Within r²SCAN + SOC, valence-band holes in tetragonal Yb4As2O in I4/mmm (remark: The undoped crystal's own electrons and holes change the coefficient by 10 μV/K or more up to 10²¹ per cm³ at 300 K, up to 10²¹ at 600 K and up to 10²¹ at 900 K, and the second set's often at heavier doping and lower temperature too. Those values, of which some even have their sign reversed, hang on the overlap, and on giving electrons and holes the same relaxation time. r2SCAN can close a real gap; The holes are so heavy that they may hop rather than move in bands, which the calculation assumes) is found to have a Seebeck coefficient at 900 K (doping 1e+18 per cm³) of -103 μV/K, a Seebeck coefficient at 900 K (doping 1e+19 per cm³) of -103 μV/K, a Seebeck coefficient at 900 K (doping 1e+20 per cm³) of -104 μV/K and a Seebeck coefficient at 900 K (doping 1e+21 per cm³) of -113 μV/K. monoclinic C6H4CdN4S2 in P21/m was studied in r²SCAN+rVV10, where its mean on site force constant (Cd) equals 104 N/m, its mean on site force constant (C) equals 804 N/m, its mean on site force constant (N) equals 612 N/m, its mean on site force constant (H) equals 232 N/m and its mean on site force constant (S) equals 225 N/m. Within DFT (r2SCAN), rhombohedral Ag6ZnF12 in R-3 is found to have a mean phonon frequency of 187 cm-1, a Debye temperature of the mean phonon frequency of 358 K, a widest phonon gap of 48 cm-1, a zero point energy of 34.7 meV/atom and an isochoric specific heat at 298 K of 0.463 J/(g K). Within DFT (r2SCAN), orthorhombic SrNbO3 is found to have a percent change of axes for 1 percent of volume (a) of 0.36, a percent change of axes for 1 percent of volume (b) of 0.30 and a percent change of axes for 1 percent of volume (c) of 0.34. Measurements on Sr3UO6 (P21/c) find a volume of 16.09 Å³/atom (diffraction). monoclinic tristrontium uranate in P21/c was studied in DFT (r2SCAN), where its volume equals 16.2 Å³ per atom. orthorhombic BaMgSnSb2 in Cmc21 was studied in HSE06 + SOC, where its undoped Seebeck coefficient (300 K) equals -2 μV/K, its undoped Seebeck coefficient (600 K) equals -8 μV/K and its undoped Seebeck coefficient (900 K) equals -15 μV/K. Within r²SCAN+U and HSE06, triclinic CuNi2TeO6 in P1 (remark: signs depend on the cell's orientation) is found to have a piezoelectric strain coefficient (d11) of 1.4 pC/N, a piezoelectric strain coefficient (d12) of -1.5 pC/N, a piezoelectric strain coefficient (d13) of 0.2 pC/N, a piezoelectric strain coefficient (d14) of 1.0 pC/N, a piezoelectric strain coefficient (d15) of -3.0 pC/N and a piezoelectric strain coefficient (d16) of -2.0 pC/N. Within r²SCAN and HSE06, monoclinic gadolinium(III) oxide is found to have a highest polar longitudinal frequency of 616 cm-1.